DFT results

| Crystal | Symmetry | Case | Method | Remark | Calculated smallest direct gap [eV] | measured |
|---|---|---|---|---|---|---|
| HfZrSi2O8 | No. 119 | [001] axis strained uniaxially by +3% | optB86b-vdW | - | 5.016 | - |
| WMoSe2Te2 | No. 156 | 3 GPa | GW (G0W0@PBE) | doubtful | 1.549 | - |
| RbCaI3 | No. 62 | - | GGA-PBE | - | 3.577 | - |
| Ge3Si3N8 | R3 | +1% uniaxial strain along [0001], other dimensions held | GGA-PBE | - | 2.796 | - |
| hexagonal LiI | - | under biaxial strain of +1.2% in the (0001) plane | HSE06@PBE | - | 5.159 | LiI (P63mc): optical gap = 6.12 eV (film, exciton spectrum) |
| KBiZr2O6 | No. 123 | - | HSE06@PBE | - | 4.114 | - |
| W3MoS2Se6 | No. 156 | - | PBE+D3(BJ) | - | 1.339 | - |
| Li2SrSiO4 | No. 152 | 15 GPa | HSE06@PBE | - | 7.267 | - |